According to DFT (PBEsol), B1 LiH has a bulk modulus of 38 GPa. As measured, it has a bulk modulus of 33.6 GPa (polycrystal, 298 K, isothermal, 7Li isotope, Murnaghan fit, static compression). At the DFT (PBE) level, ordered ZnS0.5Se0.5 (No. 115) (+1% biaxial strain in the (001) plane) shows a static dielectric constant of 10. According to r2SCAN meta-GGA, HfN (No. 186) (at 5 GPa) has a calculated band gap of 0.0 eV. Experiment gives HfN (Fm-3m) at ambient pressure a band gap of 0 eV (a metal, no gap). According to r2SCAN meta-GGA, Sr2TiSnO6 (No. 225) (+1% biaxial strain in the (001) plane) has a calculated smallest direct gap of 3.477 eV. At the MACE-MPA-0 (machine-learned potential) level, A-type Pr2O3 (-1% biaxial strain in the (10-10) plane) shows a volume of 16 Å³ per atom. In experiments on unstrained Pr2O3 (P321), the volume is 15.40 Å³/atom (diffraction). According to DFT (PBE), FeCo5Pt6 (No. 65) (-1.5% biaxial strain in the (001) plane) has a density of states within about 0.4 eV of the Fermi level of 1.139 states/eV per atom, a spin polarisation near the Fermi level of -56.45 %, a largest spin moment on one atom of 2.966 μB, an energy relative to the unstrained cell of 8.585 meV/atom and a mean in-plane stress, positive in tension of -6.764 GPa. According to DFT-LDA, LaMnSi2 (No. 63) (-2% biaxial strain in the (100) plane) has a density of states within about 0.2 eV of the Fermi level of 0.577 states/eV per atom, a spin polarisation near the Fermi level of -22.89 % and a largest spin moment on one atom of 1.552 μB. Measurements on LaMnSi2 (Cmcm) find an ordered moment of 2.07 μB (for Mn, give or take 0.19, at 2 K, by neutron diffraction, on a powder). According to DFT (PBE), NaLaZr2O6 (I-42m) (-2% biaxial strain in the (001) plane) has a strain normal to the (001) plane of 1.332 %. According to rigid-ion Morse (force field), ZrSiO4 (No. 47) has a volume of 11 Å³ per atom. Experiment gives ZrSiO4 (I41/amd) a volume of 10.93 Å³/atom (diffraction). According to DFT-LDA, Ni2SbTe2 (No. 194) (remark: doubtful: it includes the strain energy of another functional's geometry) has a formation energy of -0.3 eV per atom. At the DFT (PBE) level, HfZr3Si2Ge2 (No. 6) shows a volume of 18 Å³ per atom. According to spline MEAM (force field), Ti (No. 191) (+1% uniaxial strain along [11-20], other dimensions held) has a lowest optical phonon at the zone centre (negative if imaginary) of 127.9 cm⁻¹.